We ran r²SCAN on Ga3Si5P2 (space group I-4m2) and found that its mass density is 3.33 g/cm³, its E_hull (compound itself excluded from the hull) is 53 meV atom⁻¹, its cohesive energy is 4.02 eV per atom and its density of states at the Fermi level is 0.10 per eV per atom.
We ran r²SCAN on Ti2AuB3 (space group #164) and found that its magnetic moment per atom is 0.00 μB/atom.
We ran r²SCAN+rVV10 on RbIn4Br5 (space group #123) and found that its formation energy is -0.95 eV per atom.
We ran HSE on Li2AgP (space group #216) and found that its formation energy is -0.50 eV per atom.
We ran GGA-PBEsol on LiHfRh2 (space group Fm-3m) and found that its cell volume per atom is 14.6 A^3/atom.
We ran Boltzmann equation in r²SCAN on Na5BiMo4O16 (space group I41/a) (temperature: 300) and found that its isotropic average of the lattice thermal conductivity tensor at 300 K (Boltzmann transport, r2SCAN meta-GGA) is 1.09 W/m-K, its lattice contribution to the thermal conductivity along the least conducting axis at 300 K, calculated by solving the BTE with the r²SCAN functional is 1.06 W/m-K, its κph anisotropy ratio (max/min, 300 K, r2SCAN-BTE) is 1.08, its mean phonon Γ/ω (r2SCAN, 300 K) is 5.2 % and its wave-like tunneling fraction of the lattice thermal conductivity at 300 K calculated with r2SCAN is 44 %.
When ZrSn2S6 (space group #11) is calculated with r²SCAN, of the electrons alone, at long wavelengths, the index of refraction (n) is 2.577 and the optical anisotropy Δn is 0.761.
We ran HSE on cubic tricesium hexafluoroaluminate and found that its computed lowest direct bandgap is 8.59 eV.
When Li2BaSiS4 (space group I-42m) is calculated with evGW0, the computed bandgap is 4.88 eV.
We ran DD-r²SCANH with spin-orbit coupling on BaBiO2I (space group Cmcm) and found that its smallest vertical gap relative to the band gap Eg, both from DD-r2SCANH is 0.20 eV.
When KMn2AuAs2 (space group #107) is calculated with r²SCAN+rVV10, the largest atomic magnetic moment is 3.98 μB, the μ_0M_s is 0.00 T and the min(E_non-FM) − EFM is -429 meV per magnetic atom.
We ran a Pourbaix diagram (r²SCAN+rVV10, with tabulated energies of ions and oxides) on Li2Mg4Hf9N14 (space group #164) (pH: 7) and found that its Gibbs free energy relative to the stable Pourbaix phases at 1.23 V and pH 7 is 3.51 eV per atom, its fraction of non-O, non-H atoms dissolved or released as gas at pH 7 and 1.23 V is 69 % and its PBR based on oxygen-containing solid products (pH 7, 1.23 V) is 1.0.